PBEsol+DMFT gives Ga₂CuIr₂CrTi₂ (P4̄m2) (uniaxial [100] strain of +1.5%) a calculated energy band gap of 0.00 eV.

r2SCAN+rVV10 gives Mo3Pt2Cu3 (R32) a calculated energy band gap of 0.00 eV.

LDA gives Mg₃Pt₂ (P3̄m1) a calculated energy band gap of 0.00 eV.

DD-r2SCANH gives LiBSe₂ (I4̄2d) (uniaxial [001] strain of -0.5%) a calculated energy band gap of 3.28 eV.

HSE06 gives Li2HgSiSSe3 (P1) (P1 order with 67% unlike pairs) a calculated energy band gap of 3.01 eV.

BEEF-vdW gives Nb2Re2S5Te3 (P3m1) (-1% biaxial strain in the (0001) plane) a calculated energy band gap of 0.00 eV.

r2SCAN gives PbSnCaSrTe₄ (P2/m) (uniaxial [010] strain of +3%) a calculated energy band gap of 1.47 eV.

HSE06 gives CuPd₂Pt (P4/mmm) a calculated energy band gap of 0.00 eV.

r2SCAN+rVV10 predicts that VNbO5 (P4/nmm) (+1.5% uniaxial strain along [100], other dimensions held) has a calculated energy band gap of 1.56 eV.

WC gives Cr₂U (Fd3̄m) a calculated energy band gap of 0.00 eV.

HSE06 gives MoFeGa (Imm2) (spins up-up-down) (remark: doubtful: it relaxed to a cell whose proportions differ from the given one's by over 8%) a calculated energy band gap of 0.00 eV.

DD-r2SCANH gives NbSeSH (R3m) (uniaxially strained by -4.5% along [112̄0], zero transverse strain) a calculated energy band gap of 2.12 eV.

HSE06 predicts that InCaBr₆ (Fm3̄m) has a calculated energy band gap of 0.00 eV.

GW (G0W0@HSE06) predicts that Rb2MgHgF6 (Fm-3m) has a calculated energy band gap of 7.22 eV.

PBEsol+DMFT predicts that CrCs₄GeBr₁₂ (R3̄m) (uniaxial [0001] strain of -1.5%) has a calculated energy band gap of 0.00 eV.

HSE06 predicts that TiHfMgO₅ (Cmc2₁) (+0.8% biaxial strain parallel to (001)) has a calculated energy band gap of 4.88 eV.

HSE06 gives Cu₄Cd₃Rh (I4/mmm) a calculated energy band gap of 0.00 eV.

r2SCAN0 gives AlKSiO₄ (I4̄) (-1.5% biaxial strain parallel to (001)) a calculated energy band gap of 7.53 eV.

HSE06 gives MgTiCl6 (P-3) a calculated energy band gap of 3.12 eV.

GW (G0W0@HSE06) gives LiAlSiGeO6 (P2) (-0.5% biaxial strain in the (010) plane) a calculated energy band gap of 8.00 eV.

HSE06 predicts that Ba3LaZn4 (P4/mmm) has a calculated energy band gap of 0.00 eV.

WC predicts that Rh₂SrBa₃O₉ (P3̄m1) (at a pressure of 6 GPa) has a calculated energy band gap of 0.00 eV.

r2SCAN predicts that GaFeU (P6̄2m) (uniaxially strained by +2.4% along [0001], zero transverse strain) (remark: doubtful) has a calculated energy band gap of 0.00 eV.

PBEsol+D3(BJ) predicts that AgNCO (P1̄) has a calculated energy band gap of 1.58 eV.

r2SCANh gives SrYLuF8 (C2) a calculated energy band gap of 8.85 eV.

evGW@r2SCAN predicts that Hf₃Ba₄Se₁₀ (I4/mmm) has a calculated energy band gap of 1.04 eV.

r2SCAN gives Cr2B (I4/mcm) (+1% uniaxial strain along [001]) a calculated energy band gap of 0.00 eV. When unstrained Cr2B (tetragonal, I4/mcm) is measured, the band gap is 0 eV (metallic, no gap).

HISS gives C₆H₆N₄O₂ (P1̄) (+2% biaxial strain parallel to (100)) a calculated energy band gap of 4.55 eV.

LDA predicts that Ga₂Te₅ (Cmc2₁) (uniaxial [100] strain of -0.8%) has a calculated energy band gap of 0.82 eV. Experiment gives Ga2Te5 (I4/m) a smallest direct gap of 1.36 eV (film, optical absorption corrected for scattering).

HSEsol predicts that Ti₃SiB (Cmcm) (at a pressure of 6 GPa) has a calculated energy band gap of 0.00 eV.

r2SCAN gives CuNCO (Cm) (uniaxially strained by +3.6% along [010], zero transverse strain) a calculated energy band gap of 2.47 eV.

r2SCAN gives Na2CuSnCl6 (R3) (at 1 GPa) a calculated energy band gap of 0.00 eV.